DFT results

1. BiSb2Te3 (P-3m1): HSE06 enthalpy of formation -0.15 eV atom⁻¹
2. K2(NO2)(NO3) (P-1), (11-1) slab: r2SCAN (remark: about 0.7 eV less on a face of like energy) semi-local DFT ionization potential (IP) 5.57 eV, semi-local DFT electron affinity (EA) 2.58 eV
3. Na2ZrGeO5 (P2_1/c): r2SCAN bulk elastic modulus 101 GPa
4. Ag2SnTe2S (Cmc2_1), (201) slab: r2SCAN (remark: perhaps lowered by a distortion) specific surface energy 0.26 J/m^2
5. La5Ge3N (Pnma): r2SCAN+rVV10 calculated energy band gap 0.00 eV
6. Cd11Zn4HfTe16 (I-42m): r2SCAN+rVV10 density 5.85 g/cc, decomposition energy ΔEd (compound minus competing phases) 88 meV atom⁻¹, cohesive energy 2.59 eV atom⁻¹, DOS(EF) 0.07 per eV per atom
7. Ti5Re4Zn (P4/mmm): r2SCAN volume 15.1 Å³/atom
8. AgAlSnS4 (P4_122): HSE06 calculated minimum direct band gap 1.84 eV, calculated Eg (with SOC) 1.81 eV
9. hafnium trisulfide (P2_1/m), V_S⁰, sulfur-rich environment: r2SCAN+rVV10 E_f 0.50 eV
10. In3AsTeSe2 (Cm): r2SCAN+rVV10 elastic shear modulus 17 GPa, Young's modulus of elasticity 43 GPa
11. RbCdCl3 (Pnma): HSE06+D3 volume 26.3 Å³/atom [experiment: volume 26.90 Å³/atom (diffraction)]
12. Sb2AsSe2 (C2/m), (20-1) slab: r2SCAN+rVV10 specific surface energy 0.27 J/m^2